Simulation summary

With PBE+D3(BJ), we obtain for a freestanding sheet of ordered InSe₀.₅S₀.₅ [Cm, No. 8] (2-layer-thick film) an electron effective mass m* of 0.18 m_0.
Calculations on a sheet of β-MgCl2 [P-3m1] (1 layer) with rev-vdW-DF2 yield an electron effective mass m* of 0.42 m_0.
Calculations on Hg₂Zn₃S₄Se [R3m, No. 160] with PBEsol (remark: doubtful: the gap is so narrow that the bands may be inverted) yield an electron effective mass m* of 0.06 m_0.
With PBE+D3(BJ), we obtain for Li₃PSe₂S₂ [Fmm2, No. 42] (remark: doubtful) an electron effective mass m* of 1.17 m_0.
With PBE, we obtain for Sc₃AlGa₄S₁₂ [R3, No. 146] an electron effective mass m* of 0.27 m_0.
With PBE, we obtain for Sr2HfTiO6 [I4/m] (remark: doubtful) an electron effective mass m* of 0.84 m_0.
With PBEsol, we obtain for ordered Sn₀.₇₅Si₀.₂₅C [P-43m, No. 215] an electron effective mass m* of 0.55 m_0.
With PBE+D3(BJ), we obtain for a sheet of Sb2Te3 [Pnma] (2 layers) (remark: doubtful) an electron effective mass m* of 0.15 m_0.
With PBE, we obtain for SrCaPbSnO₆ [Cm, No. 8] an electron effective mass m* of 0.41 m_0.
With PBE+SOC, we obtain for InGa5P3Sb2As [Pm] an electron effective mass m* of 0.05 m_0.
With PBE, we obtain for InAl4GaN6 [Pm] an electron effective mass m* of 0.23 m_0.
With mBJ, we obtain for InGaAl2O6 [Cm] an electron effective mass m* of 0.39 m_0.
Calculations on InGa₂Al₃P₆ [P31m, No. 157] with PBE (remark: doubtful) yield an electron effective mass m* of 0.32 m_0.
With PBE+D3(BJ), we obtain for a freestanding sheet of monoclinic indium(II) selenide (1-layer slab) an electron effective mass m* of 0.33 m_0.
Calculations on CsK₃I₂Br₂ [I4/mmm, No. 139] with MS2 yield an electron effective mass m* of 0.41 m_0.
Calculations on CdGa2S4 [C2] with r2SCAN yield an electron effective mass m* of 0.24 m_0. When CdGa2S4 (I-4) is measured, the electron mass is 0.19 m_e (single crystal, in the basal plane, 10 K, analysis of measured exciton spectra).
With LDA, we obtain for SbAsI₆ [R3, No. 146] (remark: doubtful) an electron effective mass m* of 0.45 m_0.
With PBE+D3(BJ), we obtain for gamma-gallium monoselenide [R3m, No. 160] an electron effective mass m* of 0.11 m_0. As measured, GaSe (phase not stated) has an electron mass of 1.6 m_e (along c, indirect-gap conduction band minimum).
With r2SCAN, we obtain for Bi2Sb2S3Te2Se [Cm] an electron effective mass m* of 0.17 m_0.
With PBE+D3(BJ), we obtain for a freestanding sheet of Mo₂SSe₂Te [P2₁/m, No. 11] (1-layer slab) an electron effective mass m* of 0.63 m_0.
Calculations on NaAg2Cu3Cl6 [P31m] with GFN1-xTB (tight binding) yield an electron effective mass m* of 0.56 m_0.
With LDA, we obtain for a sheet of Hf2SSe3 [Pm] (2 layers) an electron effective mass m* of 0.33 m_0.
With PBE+D3(BJ), we obtain for SnPtS2Se2 [C2/m] (remark: doubtful: the gap is so narrow that the bands may be inverted) an electron effective mass m* of 0.44 m_0.
Calculations on ordered Sb₂Se₁.₅Te₁.₅ [Pm, No. 6] with PBE+D3(BJ) yield an electron effective mass m* of 0.24 m_0.